Task: estimate the GGA-PBEsol result for Li2NbBiO6 (space group R3) (-2.4% uniaxial strain along [1-100]).
Answer: c lattice constant 14.34 Å, volumetric mass density 5.835 g cm⁻³, avg. NN distance rNN 2.002 Å, minimum first-shell distance around Bi 2.062 Å, longest Bi–neighbour distance in the first coordination sphere 2.213 Å and mean lateral strain ε_lat 0.948 %

Task: estimate the DFT-LDA result for Fe2CoNi (space group P4/mmm) (-0.5% uniaxial strain along [001]).
Answer: cell parameter a 2.854 Å, c lattice constant 5.186 Å, volumetric mass density 9.012 g cm⁻³, avg. NN distance rNN 2.398 Å, minimum first-shell distance around Fe 2.398 Å and longest Fe–neighbour distance in the first coordination sphere 2.854 Å

Q: What does GGA-PBE give for a sheet of GaTe (gallium telluride) (on the lattice of GaSe)?
A: The me* is 0.28 m₀.

Task: estimate the PET-MAD-S 1.6 (machine-learned potential) result for orthorhombic LiTlTaP₃ (space group Ama2) (remark: without LO-TO splitting).
Answer: ω_max(Γ) 393 cm⁻¹

Task: estimate the rev-vdW-DF2 result for orthorhombic BN (boron nitride) (space group Fmm2) (-0.75% biaxial strain in the (010) plane).
Answer: mean atomic volume 9 Å³/atom
Experiment gives unstrained BN (F-43m) a volume of 5.91 Å³/atom (diffraction).

Task: estimate the rVV10 result for W2MoO6 (space group P3m1).
Answer: elastic constant C33 66.31 GPa, elastic constant C44 13.59 GPa and ν (Hill average) 0.266

Task: estimate the SevenNet-l3i5 (machine-learned potential) result for orthorhombic SrZrO₃ (strontium zirconate) (space group Amm2) (remark: without LO-TO splitting).
Answer: ω_max(Γ) 547 cm⁻¹

Task: estimate the r2SCAN meta-GGA result for tetragonal Hg₃Sn₂Se₂Te₃ (space group I4mm) (at 2 GPa).
Answer: density of states N(E) averaged over approximately EF ± 0.2 eV 0.328 states/eV per atom